Computed values

Q: What does PBE0 give for β-germanium monotelluride (remark: doubtful)?
A: The calculated band gap is 1.03 eV.
Experiment gives GeTe (distorted rock salt, R3m) a band gap of 0.6 eV.

Task: estimate the r2SCAN meta-GGA result for FeMoB8 (space group C2/m, No. 12).
Answer: calculated band gap 0.00 eV

Task: estimate the DFT (PBEsol) result for TaBiSr2O6 (space group Amm2, No. 38).
Answer: calculated band gap 1.19 eV

Q: What does DFT (PBEsol) give for Ag3Cu3Sn2 (space group P-6m2) (+2.4% uniaxial strain along [1-100])?
A: The calculated band gap is 0.00 eV.

Q: What does PBE+SOC give for Cu2Ni (space group Fm-3m, No. 225)?
A: The calculated band gap is 0.00 eV.

Task: estimate the HSE06 hybrid DFT result for CuAlCr4S8 (space group F-43m).
Answer: calculated band gap 1.55 eV

Task: estimate the DFT (PBEsol) result for Ti3Sr2BaO9 (space group Cmmm, No. 65) (under biaxial strain of +1% in the (001) plane).
Answer: calculated band gap 1.76 eV

Task: estimate the HSE06@PBE result for NbTaY2O8 (space group C2, No. 5) (+2.4% [100] uniaxial strain).
Answer: calculated band gap 5.71 eV

Task: estimate the HSE06@PBE result for GeSi2N4 (space group Pm, No. 6) (-0.8% [001] uniaxial strain).
Answer: calculated band gap 5.25 eV

Task: estimate the DFT-LDA result for a two-dimensional (2D) nanosheet of BiSbI6 (-2% uniaxial strain along the shortest lattice vector).
Answer: calculated band gap 2.27 eV

Task: estimate the DFT-LDA result for SnMgO2 (space group Imma, No. 74) (+0.5% [010] uniaxial strain).
Answer: calculated band gap 1.58 eV

Task: estimate the PBE+D3(BJ) result for 1T-HfSe2 (space group P-3m1) (+0.75% shear strain between [11-20] and [0001]).
Answer: calculated band gap 0.26 eV
As measured, unstrained HfSe2 (P-3m1) has a band gap of 1.1 eV.

Task: estimate the DFT (PBEsol) result for ordered PbSe0.5Te0.5 (space group R-3m, No. 166) (in the Sn2SeTe lattice).
Answer: calculated band gap 0.18 eV
In experiments on unstrained PbSe0.5Te0.5 (alloy, Fm-3m), the band gap is 0.3 eV (300 K, optical gap).

Task: estimate the HSE06 hybrid DFT result for a sheet of YNbN2Br2.
Answer: calculated band gap 1.73 eV

Task: estimate the DFT (PBE) result for a sheet of HgSiCSe (+3% biaxial strain in its plane).
Answer: calculated band gap 0.00 eV

Task: estimate the r2SCAN meta-GGA result for ZrHf3CN3 (space group R3m, No. 160).
Answer: calculated band gap 0.00 eV

Task: estimate the r2SCAN0 result for Al3ScO6 (space group R-3, No. 148).
Answer: calculated band gap 8.23 eV

Q: What does DFT-LDA give for CuCa2SbO4 (space group P4/mmm, No. 123)?
A: The calculated band gap is 0.00 eV.

Q: What does revPBE give for ferroelectric orthorhombic hafnium dioxide?
A: The calculated band gap is 4.38 eV.
As measured, HfO2 (amorphous) has a band gap of 5.7 eV (electron energy loss spectroscopy).

Q: What does WC give for SnAg2Li (space group Fm-3m, No. 225) (in the LiPd2Sn lattice)?
A: The calculated band gap is 0.00 eV.

Task: estimate the DFT (PBEsol) result for Ga2InScO6 (space group R3, No. 146) (applied [1-100]–[11-20] shear of +4.5%).
Answer: calculated band gap 2.71 eV

Q: What does HSE06 hybrid DFT give for Cd2SSe (space group P4/nmm)?
A: The calculated band gap is 0.57 eV.

Task: estimate the revPBE result for rock-salt yttrium monoarsenide.
Answer: calculated band gap 0.00 eV

Q: What does vdW-DF-cx give for ZnGeN2 (space group Ima2) (at 15 GPa)?
A: The calculated band gap is 0.00 eV.
Measurements on ZnGeN2 (Pna21) at ambient pressure find a band gap of 3.4 eV (direct).